Calculated properties

| Compound | Symmetry | Case | Functional | Remark | Result | experiment |
|---|---|---|---|---|---|---|
| Mn-Ga-Al compound Mn2GaAl | Pmmm, orthorhombic | (1 1 0) facet, 13.0 Å film | PBE | - | magnetic moment 1.29 Bohr magnetons per atom | - |
| 2H-CuGaO2 | P63/mmc | (10-10) surface, 5.1 Å film | B3LYP+D4 | - | E_vac − E_CBM 3.29 eV | - |
| Sb2SeTe2 | Pm, monoclinic | 2D slab, 3 layers | HSE06@PBE | - | calculated direct gap Eg,dir 0.423 eV | bulk Sb2SeTe2 (alloy, R-3m): band gap 0.38 eV (4.2 K, infrared transmission) |
| zirconium vanadium nitride ZrV2N3 | P-3m1, trigonal | (10-10) facet, 10.5 Å film | vdW-DF2 | doubtful: it includes the strain energy of another functional's geometry | surface energy 1.55 J m-2 | - |
| tungsten molybdenum sulfide WMo2S6 | Cm, monoclinic | 2D slab, 2 layers | HSE06@PBE | - | calculated direct gap Eg,dir 2.197 eV | - |
| tantalum tungsten molybdenum selenide TaW2MoSe8 | Pmm2, orthorhombic | neutral Ta_W (site 1 of 2), 24-atom cell, from the pure elements | PBE | doubtful: it includes the strain energy of another functional's geometry | E_form -0.70 eV | - |
| alpha-Sr2VO4 | - | neutral vanadium interstitial, 35-atom cell | r2SCAN | - | DOS within ~0.4 eV of EF 0.212 states/eV per atom; spin polarization around the Fermi energy 98.07 %; net μ_spin per cell 10 Bohr magnetons; largest single-site spin moment (m_max) 1.430 Bohr magnetons | - |
| Fe-Co compound Fe4Co | C2/c, monoclinic | (0 0 1) facet, 6.6 Å film | PBEsol | doubtful | average nearest-neighbour interatomic distance 2.287 Å; film thickness t from the outermost nuclear positions 5.826 Å; shortest interatomic distance 2.233 Å | - |
| palladium nickel tin germanide Pd4Ni2Sn2Ge | Pm, monoclinic | - | r2SCAN | - | formation energy from the elements -0.35 eV/atom | - |
| HfZrZn | I4mm | (110) surface, 6.8 Å film | PBE | - | DOS within ~0.2 eV of EF 0.997 states/eV per atom | - |
| strontium platinum gold arsenide Sr4PtAu3As4 | P6_3/mmc, hexagonal | - | r2SCAN | - | DOS within ~0.4 eV of EF 0.165 states/eV per atom | - |
| TiSi3O8 | Immm, orthorhombic | - | MACE-MPA-0+D3(BJ) (machine-learned potential) | - | alloy formation enthalpy from the P42/mnm parent compounds TiO2 and SiO2 43.10 meV atom⁻¹ | - |
| 1T-TiSe2 | - | 2D slab, 3 layers | PBE+D3(BJ) | - | workfunction 5.34 eV | - |
| PbBr2 | - | Sb substituting for Pb in a sheet, 11.1% Sb | PBE | - | vertical distance between the top and bottom atoms 3.311 Å; average distance from the impurity site to the 6 nearest atoms 2.947 Å; areal strain based on area per atom 1.484 % | - |
| Al4GaB7N12 | P3m1 | - | PBEsol | - | incompressibility 268 GPa | - |
| tantalum niobium carbide Ta2Nb2C3 | R3m, rhombohedral | - | PBEsol | without LO-TO splitting | highest Γ-point phonon frequency 704 cm⁻¹ | - |
| strontium copper antimonide SrCu2Sb2 | P4/nmm, tetragonal | (1 0 0) facet, 9.0 Å film | r2SCAN | - | calculated bandgap energy 0.00 eV | bulk SrCu2Sb2 (P4/nmm): band gap 0 eV (a metal, no gap) |
| GaAl3P2As2 | Pm | - | HSE06@PBE | - | calculated largest Eg near the Fermi energy 2.135 eV; calculated E_LUMO − E_HOMO 2.135 eV | - |
| rutile SnO2 | P4_2/mnm, tetragonal | - | PBEsol | - | mean atomic volume 12.1 Å³ per atom | volume 11.92 Å³/atom (diffraction) |
| NbW4 | Fmmm | (010) surface, 4.5 Å film | PBE | - | DOS within ~0.2 eV of EF 1.044 states/eV per atom | - |
| cubic CdSe | F-43m, cubic | - | revPBE+D3(BJ) | - | incompressibility 52 GPa | CdSe (P63mc): bulk modulus 53.2 GPa (ultrasonics) |
| Si2CGe | R3m, rhombohedral | Ga_Si (3-fold site), 1 in 14 | PET-MAD-S 1.6 (machine-learned potential) | - | ΔE_sub -0.97 eV | - |
| Nb-Co compound Nb3Co8 | C2/m, monoclinic | (1 0 0) facet, 8.0 Å film | PBE | - | magnetic moment 0.53 Bohr magnetons per atom | - |
| gallium aluminum nitride GaAlN2 | R-3m, rhombohedral | (11-20) facet, 5.9 Å film | LDA | - | workfunction 5.00 eV | - |